hexagonal ordered Hf0.5Zr0.5 in P-6m2, no. 187 | LAK | DOS within ~0.2 eV of E_F: 0.626 states/eV per atom | average v_F: 4.395 10⁵ m/s
cubic RuGa in Pm-3m, no. 221, using the RuSi cell parameters | GGA-PBEsol | DOS within ~0.2 eV of E_F: 0.787 states/eV per atom | average v_F: 5.254 10⁵ m/s | G_H: 138.9 GPa | VRH-averaged elastic modulus E: 365.9 GPa | c12: 267.2 GPa | c44: 175.8 GPa
rutile ruthenium dioxide | GGA-PBE | DOS within ~0.2 eV of E_F: 0.577 states/eV per atom | ΔE relative to Pa-3: -60.43 meV per atom
Al2Ti in Immm, on the lattice of Al2Cu | GGA-PBEsol | DOS within ~0.2 eV of E_F: 1.233 states/eV per atom | average v_F: 2.672 10⁵ m/s
rhombohedral LiAg4Sb2 in R-3m, no. 166 | GGA-PBE | DOS within ~0.2 eV of E_F: 0.314 states/eV per atom
hexagonal Ti2PBr in P-6m2, no. 187, (0001)-plane biaxial strain: -1% | MS2 | DOS within ~0.2 eV of E_F: 0.496 states/eV per atom | average v_F: 2.632 10⁵ m/s
niobium | r²SCAN | DOS within ~0.2 eV of E_F: 1.470 states/eV per atom | average v_F: 5.742 10⁵ m/s
GaBNAs in P3m1 | r²SCAN | DOS within ~0.2 eV of E_F: 0.201 states/eV per atom | average v_F: 10.50 10⁵ m/s
orthorhombic ZnB2CSi in Pmn2_1, no. 31, [100] axis strained uniaxially by +1.2% | GGA-PBEsol | DOS within ~0.2 eV of E_F: 0.109 states/eV per atom | strain energy: 1.462 meV per atom | uniaxial stress σ (positive in tension): 2.781 GPa
B2 CoFe in Pm-3m, -3.6% biaxial strain in the (001) plane, other dimensions held | r²SCAN | DOS within ~0.2 eV of E_F: 0.419 states/eV per atom | average v_F: 5.873 10⁵ m/s | spin polarisation near the Fermi level: -40.98 % | maximum atom-resolved spin moment: 2.932 Bohr magnetons [lab value: unstrained CoFe (CuZn type, Pm-3m): ordered moment 3 μB (for Fe, ordered state)]
NbN in Fm-3m | r²SCAN | DOS within ~0.2 eV of E_F: 0.460 states/eV per atom | average v_F: 8.559 10⁵ m/s
trigonal CoPtCu in P3m1, no. 156, +4.5% biaxial (0001) strain at constant perpendicular cell length | GGA-PBEsol | DOS within ~0.2 eV of E_F: 1.156 states/eV per atom | average v_F: 3.004 10⁵ m/s | spin polarisation near the Fermi level: -64.75 % | maximum atom-resolved spin moment: 1.881 Bohr magnetons
Li2NbOsO6 in R3, +1.2% biaxial strain in the (0001) plane | GGA-PBEsol | DOS within ~0.2 eV of E_F: 0.566 states/eV per atom
trigonal PdNiSi in P3m1, no. 156 | GGA-PBE | DOS within ~0.2 eV of E_F: 0.418 states/eV per atom | intraband plasma frequency ω_p (isotropic average): 5.472 eV | ab-plane unscreened plasma frequency: 5.607 eV | intraband plasma energy for polarisation parallel to the c axis: 5.191 eV | orientationally averaged ρλ figure of merit: 10.66 10⁻¹⁶ Ω m² | basal-plane resistivity scaling figure of merit (ρ_0λ): 10.49 10⁻¹⁶ Ω m²
tetragonal ZrVSi in P4/nmm, no. 129, under +3% shear between [001] and [100] | r²SCAN | DOS within ~0.2 eV of E_F: 0.452 states/eV per atom
hexagonal Ag6CSe in P-6m2, no. 187 | AM05 | DOS within ~0.2 eV of E_F: 0.279 states/eV per atom
FeCo3PtNi3 in P-4m2, +0.8% uniaxial strain along [001] | GGA-PBE | DOS within ~0.2 eV of E_F: 1.000 states/eV per atom | spin polarisation near the Fermi level: -62.72 % | maximum atom-resolved spin moment: 2.692 Bohr magnetons
bcc cobalt | GGA-PBE | DOS within ~0.2 eV of E_F: 1.465 states/eV per atom | average v_F: 3.286 10⁵ m/s | spin polarisation near the Fermi level: -79.66 % | maximum atom-resolved spin moment: 1.800 Bohr magnetons [lab value: Co (Im-3m): ordered moment 1.7 μB (film, for Co)]
TaWSi4 in C2/m | rev-vdW-DF2 | DOS within ~0.2 eV of E_F: 0.238 states/eV per atom
tetragonal ordered Sn0.75Ge0.25 in P-4m2, no. 115, (001)-plane biaxial strain: -1.6% | PW91 | DOS within ~0.2 eV of E_F: 0.090 states/eV per atom | strain energy: 3.538 meV per atom | average in-plane normal stress (+ tensile, − compressive): -1.080 GPa
tetragonal ZnGeSn2N4 in I-4, no. 82, (001)-plane biaxial strain: -1.6% | GGA-PBEsol | DOS within ~0.2 eV of E_F: 0.202 states/eV per atom | strain energy: 3.231 meV per atom | average in-plane normal stress (+ tensile, − compressive): -2.030 GPa
trigonal SnSi2Ge3 in P3m1, no. 156, +1% biaxial (0001) strain at constant perpendicular cell length | optB88-vdW | DOS within ~0.2 eV of E_F: 0.037 states/eV per atom
Nb3SnSe2S6, sheet | GFN1-xTB (tight binding) | DOS within ~0.2 eV of E_F: 0.852 states/eV per atom
monoclinic Ru2PtCoSi4 in Pm, no. 6 | PW91 | DOS within ~0.2 eV of E_F: 0.377 states/eV per atom